Simulation summary

formula & symmetry & system & theory & remark & result & experimental value \\
\hline
cubic platinum dibismuthide & - & - & GGA-PBEsol & - & density of states within about 0.4 eV of the Fermi energy 0.408 states/eV per atom & - \\
BeCd$_2$HgTe$_4$ (beryllium cadmium mercury telluride) & Pm & - & HSE06@PBE & - & computed minimum direct band gap 1.272 eV & - \\
LuGaO3 & C2/m & - & LDA & doubtful: it includes the strain energy of another functional's geometry & formation energy -2.9 eV per atom & - \\
ScVCl$_8$ (scandium vanadium chloride) & P2 & - & PBE+D3(BJ) & - & average electron effective mass 2.72 m_e & - \\
Ir$_4$GeSi$_3$ & R3 & - & MACE-MPA-0 (machine-learned potential) & - & elastic stiffness c44 84.52 GPa & - \\
SnO$_2$ (stannic oxide) & I4/mmm & - & r²SCAN & - & density 2.826 g/cm³; mean nearest-neighbour (NN) spacing 1.917 angstrom; lattice parameter along the a axis 10.65 angstrom; lattice parameter c 6.248 angstrom; average nearest-neighbor distance at the 4-coordinate Sn site 1.919 angstrom & SnO2 (cassiterite, P42/mnm): density 6.99 g/cm³ (pure material) \\
ZrPdSi2 & Pmc21 & - & PET-MAD-S 1.6 (machine-learned potential) & - & Hill-averaged shear modulus G$_H$ 52.09 GPa; E$_{Hill}$ 137.9 GPa; isotropic Poisson ratio (VRH) 0.324; polycrystalline longitudinal sound velocity 5.575 km/s; polycrystalline shear wave velocity 2.848 km/s; Debye temperature Θ$_D$ from the average sound velocity 373.8 K & - \\
intermetallic CdIn$_2$ & Fm$\bar{3}$m & - & GGA-PBE & - & lowest q = 0 optical phonon frequency ν$_{opt}$ (minus sign if imaginary) 79.32 cm⁻¹ & - \\
intermetallic MnCu$_3$ & P4/mmm & - & WC & not the ground state & density of states within about 0.2 eV of the Fermi energy 0.546 states/eV per atom; average electron speed at the Fermi level 4.921 10⁵ m/s; spin polarization near the Fermi level -44.95 %; largest single-site spin moment (m$_{max}$) 3.289 Bohr magnetons & - \\
Tl$_2$BiSbTe$_4$ & C2/m & - & GGA-PBEsol & - & average volume per atom 33 Å3/atom & - \\
SnPtS2Se2 & Pm & - & LAK & - & computed minimum direct band gap 0.979 eV & - \\
HfZr$_3$O$_8$ (hafnium zirconium oxide) & P$\bar{4}$m2 & - & PW91 & - & average volume per atom 12 Å3/atom & - \\
LaYAl$_2$O$_6$ (lanthanum yttrium aluminum oxide) & R32 & - & WC & doubtful & directionally averaged hole effective mass (harmonic mean) 0.983 m_e & - \\
Ge$_2$BiSb$_3$Te$_8$ & R3m & - & LDA & - & formation energy -0.1 eV per atom & - \\
SnSiO$_4$ & P2$_1$/c & under biaxial strain of +2.4% in the (001) plane & HSE06@PBE & - & computed minimum direct band gap 3.795 eV & - \\
HfZrO$_4$ (HZO) & P$\bar{4}$m2 & - & MS2 & - & lowest q = 0 optical phonon frequency ν$_{opt}$ (minus sign if imaginary) 79.49 cm⁻¹ & - \\
Zn$_4$S$_2$SeTe & P3m1 & P3m1 ordering, 30% unlike pairs & LDA & doubtful: the gap is so narrow that the bands may be crossed or inverted & computed bandgap energy 0.1 eV & - \\
Hf$_2$NCl & P$\bar{6}$m2 & - & GGA-PBE & - & density 11.40 g/cm³; mean nearest-neighbour (NN) spacing 2.422 angstrom; lattice parameter along the a axis 3.097 angstrom; lattice parameter c 7.124 angstrom; average nearest-neighbor distance at the 3-coordinate Hf site 2.311 angstrom & - \\
InGaNSb & Pmc2$_1$ & uniaxially strained by +2% along [001], zero transverse strain & r²SCAN & - & mean nearest-neighbour (NN) spacing 2.221 angstrom; shortest Sb–neighbor distance in the first coordination shell 2.637 angstrom; longest Sb bond length in the first coordination shell 2.882 angstrom & - \\
intermetallic Li$_3$Au & Fm$\bar{3}$m & - & PET-OMat-S (machine-learned potential) & without LO-TO splitting & highest Γ-point phonon frequency 362 cm⁻¹ & - \\
CoPt$_2$NiSi$_2$ (cobalt platinum nickel silicide) & R3m & - & r²SCAN & - & average volume per atom 14 Å3/atom & - \\
NaV$_4$Fe$_3$O$_{12}$ (sodium vanadium iron oxide) & R$\bar{3}$ & - & PBE+U & - & total magnetic moment per atom 0.8 μB/atom & - \\
PbCdTe$_2$ (lead cadmium telluride) & P3m1 & - & PET-OMat-S (machine-learned potential) & without LO-TO splitting & highest Γ-point phonon frequency 127 cm⁻¹ & - \\
NiF2 & P42/mnm & on the lattice of VF2 & r²SCAN & - & largest single-site spin moment (m$_{max}$) 1.808 Bohr magnetons & unstrained NiF2 (P42/mnm): ordered moment 1.99 μB (for Ni, at a low temperature) \\
SnVS$_4$ (tin vanadium sulfide) & - & nanosheet & LDA & - & density of states within about 0.2 eV of the Fermi energy 0.442 states/eV per atom; spin polarization near the Fermi level 49.18 %; largest single-site spin moment (m$_{max}$) 0.652 Bohr magnetons & - \\
Li$_2$TaNbAs$_2$Cl$_2$ & P$\bar{6}$m2 & - & PBE+D3(BJ) & - & formation energy -0.6 eV per atom & - \\
CPb$_3$ & P$\bar{4}$m2 & - & SCAN & - & density of states within about 0.2 eV of the Fermi energy 0.517 states/eV per atom & - \\
TiPtS$_4$ (titanium platinum sulfide) & P2/m & - & PBE+D3(BJ) & - & average volume per atom 18 Å3/atom & - \\
SnZn3S2Se2 & - & sheet & GGA-PBEsol & doubtful & ionization potential 4.9 eV & - \\
Lu2GaAlS5O & Cm & on the lattice of In2GaAlS5O & GGA-PBEsol & - & computed minimum direct band gap 1.211 eV & - \\
ZrMo7Si8 & Pmmm & - & GGA-PBEsol & - & density of states within about 0.4 eV of the Fermi energy 0.678 states/eV per atom & - \\
GdOBr (gadolinium oxybromide) & P4/nmm & under biaxial strain of -2% in the (001) plane & TPSS & - & total magnetic moment per atom 2.3 μB/atom & - \\